spinel Mg<sub>2</sub>GeO<sub>4</sub> (-1.5% uniaxial strain along [001]) was studied in rigid-ion Morse (force field) (remark: without LO-TO splitting), where its highest zone-center phonon equals 883 cm⁻¹. When unstrained Mg2GeO4 (Fd-3m) is measured, the highest zone-centre phonon is 777 cm⁻¹ (powder, Raman).
the cesium beryllium oxide Cs<sub>2</sub>BeO<sub>2</sub> (I4/mmm) was studied in PBE0, where its computed band gap equals 4.92 eV.
CaZrTiPt<sub>2</sub> intermetallic (I-4m2) was studied in DFT-HSE06, where its elastic constant C33 equals 156.7 GPa, its elastic constant C44 equals 34.73 GPa, its Poisson's ratio (Hill average) equals 0.345, its longitudinal speed of sound in a polycrystal equals 4.437 km/s, its transverse speed of sound in a polycrystal equals 2.159 km/s and its elastic Debye temperature equals 259.5 K.
the titanium ruthenium silicide Ti<sub>2</sub>RuSi<sub>2</sub> (Immm) (+1.6% biaxial strain in the (001) plane) was studied in DFT-r2SCAN, where its longest distance from Ru to its first shell of neighbours equals 2.378 Å and its strain normal to the (001) plane equals -0.917 %.
Within PET-OMAD-S (machine-learned potential), ordered Ge<sub>0.75</sub>Sn<sub>0.25</sub>O<sub>2</sub> (C2/m) is found to have a shear modulus (Hill average) of 117.7 GPa, a Young's modulus (Hill average) of 297.8 GPa, a Poisson's ratio (Hill average) of 0.265, a longitudinal speed of sound in a polycrystal of 7.596 km/s, a transverse speed of sound in a polycrystal of 4.294 km/s and an elastic Debye temperature of 658.4 K.
Within N12, Tl<sub>2</sub>SiCl<sub>6</sub> (Fm-3m) is found to have a shear modulus (Hill average) of 2.94 GPa, a Young's modulus (Hill average) of 8.13 GPa, an elastic constant C11 of 13.84 GPa, an elastic constant C12 of 10.25 GPa and an elastic constant C44 of 4.10 GPa.
the barium antimonide Ba<sub>2</sub>Sb (Fm-3m) was studied in PET-OMat-S (machine-learned potential), where its volume equals 47.4 Å³ per atom.
the yttrium scandium germanide YScGe<sub>2</sub> (Amm2) was studied in SevenNet-0 (machine-learned potential), where its volume equals 21.2 Å³ per atom.
Within PBEsol+U, the nickel tin fluoride NiSnF<sub>6</sub> (R-3) is found to have a lowest optical phonon at the zone centre (negative if imaginary) of 152.4 cm⁻¹.
Within SevenNet-l3i5+D3(BJ) (machine-learned potential), Mg2ZnN2 (I4/mmm) (-2.4% biaxial strain in the (100) plane) is found to have a volume of 11.4 Å³ per atom.
In<sub>3</sub>Ga<sub>4</sub>P<sub>6</sub>As (R3m) was studied in PET-OMat-S (machine-learned potential), where its shear modulus (Hill average) equals 36.93 GPa, its Young's modulus (Hill average) equals 93.05 GPa, its elastic constant C11 equals 118.0 GPa, its elastic constant C12 equals 40.15 GPa, its elastic constant C13 equals 32.35 GPa and its elastic constant C33 equals 135.9 GPa.
Within DFT-r2SCAN, Mo<sub>2</sub>GaC MAX phase (P6<sub>3</sub>/mmc) (+1% uniaxial strain along [1-100]) is found to have a lowest optical phonon at the zone centre (negative if imaginary) of 81.14 cm⁻¹.